HfGe$_{3}$O$_{8}$ (space group C2/m, no. 12), start: r²SCAN, carriers: holes; G0W0 from r²SCAN, with spin-orbit coupling where it matters, at 300 K; density-of-states mass of the holes by G0W0: 1.77 mₑ
vysotskite (PdS) (space group P42/m), temperature: 600, bands: hse06, carriers: electrons, doping: 19; r²SCAN's bands fitted to HSE06's (with spin-orbit coupling); band gap of the bands used, in HSE06 with spin-orbit coupling: 0.87 eV
germanium telluride (GeTe) (space group Cmcm, no. 63); r2SCAN; density: 5.77 g/cm³; energy above competing phases: 92 meV/atom; cohesive energy: 3.05 eV/atom [experiment: GeTe (R3m): density 6.2 g/cm³ (approximate), cohesive energy 589 kJ/mol (heats of formation)]
1T-TaS2 (space group P-3m1); r²SCAN, for the best-conducting or the mean polarisation; photon energy at which transitions between bands give an ε2 of 1 for the best-conducting or the mean polarisation: 0.57 eV
ThRu3C (space group Pm-3m), (110) surface; r²SCAN+rVV10; surface energy: 2.61 J/m²
ZrCr2 (space group I41/amd); r2SCAN; spin polarisation of the current, negative for the minority spin: 0.00 %; lowest plasma frequency of any direction: 2.64 eV; highest plasma frequency of any direction: 2.93 eV; resistivity times mean free path: 17.5 10⁻¹⁶ Ω m²; resistivity times mean free path, along the best axis: 15.1 10⁻¹⁶ Ω m²; resistivity times mean free path, along the worst axis: 19.0 10⁻¹⁶ Ω m²
Cs$_{2}$PtIr$_{2}$Te$_{6}$ (space group P$\bar{3}$1m, no. 162), temperature: 300, bands: hse06, carriers: holes, doping: 19; r²SCAN's bands fitted to HSE06's (with spin-orbit coupling); band gap of the bands used, in HSE06 with spin-orbit coupling: 0.78 eV
TiVAl$_{4}$B$_{12}$ (space group P6mm, no. 183); anisotropic Eliashberg theory in PBEsol; superconducting temperature by anisotropic Eliashberg theory: 3.7 K
Al1 Ba3 Ge1 La1 O8 (space group Pc, monoclinic), temperature: 300; r2SCAN; lattice thermal conductivity along c at 300 K by the Boltzmann equation in r2SCAN: 1.28 W/(m K)
B6TeO12 (space group Pnnm); HSE06; volume: 10.1 Å³ per atom
ZrO2 (space group P42/nmc); r2SCAN; volume: 11.3 Å³ per atom [experiment: volume 11.16 Å³/atom (diffraction)]
K2Na2CaP14 (space group R-3); HSE06; theoretical band gap: 2.68 eV